Calculated properties

crystal & symmetry & case & method & remark & result & measured \\
\hline
Ca2CrHfO6 & P21/c & (001) surface, ending in O over 2 Ca, from the bulk band edges & HSE06 hybrid DFT & - & ionization potential 5.0 eV & - \\
LuNbO4 & P2/c & interstitial Nb & r²SCAN with HSE06 band edges & - & unpaired electrons (charge -1) 0.00 & - \\
NASICON-type CaZr$_{4}$(PO$_{4}$)$_{6}$ & - & $\mathrm{V_{Ca}}^{0}$, calcium-rich environment & r2SCAN meta-GGA & - & unrelaxed formation energy 11.41 eV; change of net moment 2 μB & - \\
Ca1 Cu4 P2 & P4$_{2}$/mnm, #136 & $\mathrm{V_{P}}^{0}$, phosphorus-rich environment & r2SCAN meta-GGA & - & unrelaxed formation energy 2.48 eV; change of net moment 0.0 μB & - \\
CaFe2O4-type SrIn$_{2}$O$_{4}$ & - & $\mathrm{In_{Sr}}$ & DD-RSH-CAM & further charges may be stable & zero phonon line (hole capture at charge 0) 3.79 eV; relaxation energy (hole capture at charge 0) 0.99 eV; mean phonon energy (hole capture at charge 0) 55 meV; lower bound on the Huang Rhys factor (hole capture at charge 0) 17.9; classical barrier to nonradiative capture (hole capture at charge 0) 1.97 eV; emission peak if radiative (hole capture at charge 0) 2.80 eV & - \\
Li1 O8 & P2/m, #10 & (010) face, terminated by half a layer of O over 2 O and LiO$_{2}$ & r²SCAN+rVV10 & - & tensile surface stress averaged over directions 0.0 N/m & - \\
Ba1 Bi1 O6 Sb1 & P-31c, #163 & $\mathrm{Co_{Bi}}$ & r²SCAN with HSE06 band edges & further charges may be stable & unpaired electrons (charge +1) 3; unpaired electrons (charge 0) 2; unpaired electrons (charge -1) 1 & - \\
Ir2 La5 & C2/c, #15 & dilute Ga impurity & r2SCAN meta-GGA & it replaces Ir; with a chemical potential of -2.08 eV for the replaced atom & heat of solution from its element -1.20 eV & - \\
BaHf(PO4)2 & C2/m & Ba vacancy & r²SCAN with HSE06 band edges & - & unpaired electrons (charge -1) 1; unpaired electrons (charge -2) 0.00 & - \\
Al1 Cd1 Cu1 Te3 & Cm, #8 & $\mathrm{V_{Te}}$, lattice site 2a (0.83 0 0.61), growth environment most favourable for its incorporation & r²SCAN+rVV10 with HSE06 band edges & further charges may be stable & formation energy with Fermi level in mid gap 2.49 eV & - \\
monoclinic NaSbS2 & C2/c & (110) surface, ending in Na over S & r2SCAN meta-GGA & - & theoretical gap at face 1.20 eV & - \\
Sc$_{0.5}$In$_{0.5}$NbO$_{4}$ & P2/c, #13 & random-alloy phase & HSE06 hybrid DFT & - & theoretical band gap with spin-orbit coupling 4.99 eV; theoretical least direct gap 5.20 eV; theoretical gap bowing 0.90 eV & - \\
Y3Ag4Sn4 & Immm & (100) surface, ending in Y3Ag4Sn4 over Y3Ag4Sn4 & r2SCAN meta-GGA & - & surface energy 1.2 J/m² & - \\
As4 Fe1 Si4 & P1, #1 & small electron polaron & r2SCAN meta-GGA & no self-trapped carrier was found & trapping energy 0.00 eV & - \\
Lu$_{0.1}$Bi$_{0.9}$VO$_{4}$ & I4$_{1}$/a, #88 & random-alloy phase & r2SCAN meta-GGA & - & energy of formation -2.2 eV per atom & - \\
ordered GeSe$_{0.5}$S$_{0.5}$ & Pmc2$_{1}$, #26 & - & HSE06 hybrid DFT & - & theoretical layer band gap 2.21 eV & - \\
C3 Ga1 Ta4 & P6$_{3}$/mmc, #194 & - & r2SCAN meta-GGA & - & nearest neighbours (Ta–C) 2.17 Å; nearest neighbours (Ta–Ga) 2.82 Å & - \\
Cl1 Na3 O1 & Pm-3m, #221 & $\mathrm{O_{Cl}}$ & r²SCAN with HSE06 band edges & - & unpaired electrons (charge 0) 1; unpaired electrons (charge -1) 0.00 & - \\
As4 Ba3 & Fdd2, #43 & (100) face, terminated by As over As and 3 Ba & r²SCAN+rVV10 & - & outer atoms move out from slab middle (As) -2.22 Å & - \\
MgZn2O3 & Cc & (13-3) surface, ending in MgZn2O3 over MgZn2O3, from the bulk band edges & HSE06 hybrid DFT & - & ionization potential 6.8 eV & - \\
SiO2 & Ibam & neutral O vacancy, site 8j at 0.08 0.29 0, O-rich & r2SCAN meta-GGA & - & defect formation energy 5.6 eV & - \\
O6 Sc1 Y3 & R-3, #148 & pair of Sc_Y and Y_Sc antisite defects, charge: 0 & r2SCAN meta-GGA & - & energy to exchange two nearby atoms 0.47 eV & - \\
F6 Sn1 Zr1 & P2/c, #13 & - & r²SCAN+rVV10 & - & theoretical least direct gap with spin-orbit coupling 4.21 eV & - \\
Ag2 O3 Se1 & P2$_{1}$/c, #14 & - & r2SCAN meta-GGA & - & volume 15 Å³ per atom & volume = 14.53 Å³/atom (diffraction) \\